Compound & Symmetry & Case & Theory & Remark & Formation enthalpy [eV atom⁻¹] & measured \\
\hline
KLi$_4$NbO$_5$ & P$\bar{1}$, triclinic & - & MS2 & doubtful: it includes the strain energy of another functional's geometry & -2.37 & - \\
SnSi$_5$ & P3m1, trigonal & - & revPBE & doubtful: it includes the strain energy of another functional's geometry & 0.13 & - \\
Li$_2$MnCoAs$_2$ & P$\bar{4}$m2, tetragonal & - & PET-OMat-S (machine-learned potential) & - & -0.50 & - \\
RuCu$_2$Al$_6$ & P$\bar{3}$m1, trigonal & - & PET-MAD-S 1.6 (machine-learned potential) & - & -0.27 & - \\
beta-TaNO & - & - & MACE-MPA-0 (machine-learned potential) & - & -2.05 & - \\
SnZnSe$_2$ & R3m, rhombohedral & - & r²SCAN+D3(BJ) & doubtful: it includes the strain energy of another functional's geometry & -0.49 & - \\
tantalum diselenide & C2/m, monoclinic & ultrathin sheet, layer count 1 & SevenNet-0 (machine-learned potential) & doubtful: it includes the strain energy of another functional's geometry & -0.80 & - \\
tetragonal molybdenum disilicide & - & - & PET-OMat-S (machine-learned potential) & - & -0.49 & formation enthalpy -0.4557 eV/atom (298 K) \\
In$_2$S$_2$Se & C2, monoclinic & - & rev-vdW-DF2 & - & -0.60 & - \\
GaAl$_2$As$_3$ & Imm2, orthorhombic & - & PBE+D3(BJ) & doubtful: it includes the strain energy of another functional's geometry & -0.37 & - \\
InAl$_2$As$_3$ & I$\bar{4}$m2, tetragonal & - & PET-MAD-S 1.6 (machine-learned potential) & - & -0.52 & - \\
Sn2GeSe6 & C2/m & sheet, 1 layer & MACE-MPA-0+D3(BJ) (machine-learned potential) & - & -0.23 & - \\
tantalum pentoxide & Cmmm, orthorhombic & - & DFT-PBEsol & - & -2.88 & Ta2O5 (β, orthorhombic): formation enthalpy -2045.3 kJ/mol \\
3R-NbS2 & R3m & - & PBE+D3(BJ) & - & -1.17 & NbS2 (phase not stated): formation enthalpy -1.23 eV/atom (298.15 K) \\
ScGe$_2$SbS$_5$ & P3m1, trigonal & ultrathin sheet, layer count 1 & r²SCAN+rVV10 & - & -0.77 & - \\
rubidium carbonate & P6$_3$/mcm, hexagonal & - & revPBE & doubtful: it includes the strain energy of another functional's geometry & -1.56 & Rb2CO3 (P21/c): formation enthalpy -1136 kJ/mol, or -1.9623 eV/atom (298 K) \\
ZnSnAsP & Cc, monoclinic & - & optB86b-vdW & doubtful: it includes the strain energy of another functional's geometry & -0.17 & - \\
NaLiCa$_2$H$_2$Si$_2$O$_8$ & P1, triclinic & - & MACE-MPA-0+D3(BJ) (machine-learned potential) & - & -2.68 & - \\
sodium tantalate & R3c, rhombohedral & - & DFT-PBEsol & doubtful: it includes the strain energy of another functional's geometry & -2.67 & NaTaO3 (orthorhombic perovskite, Pnma): formation enthalpy -1378 kJ/mol, or -2.856 eV/atom (powder, 298 K, oxide melt solution calorimetry with thermochemical cycle) \\
2H-copper gallium oxide & - & - & DFT-PBE & - & -1.32 & - \\
β-tungsten diphosphide & - & - & PET-MAD-S 1.6 (machine-learned potential) & - & -0.40 & - \\
dihafnium sulfide & P6$_3$/mmc, hexagonal & - & DFT (LDA) & doubtful: it includes the strain energy of another functional's geometry & -1.18 & - \\
Ti$_5$RuAl$_{10}$ & P4mm, tetragonal & - & DFT-r2SCAN & - & -0.49 & - \\
Cs$_4$As$_3$Cl$_3$ & Cm, monoclinic & - & optB88-vdW & - & -1.25 & - \\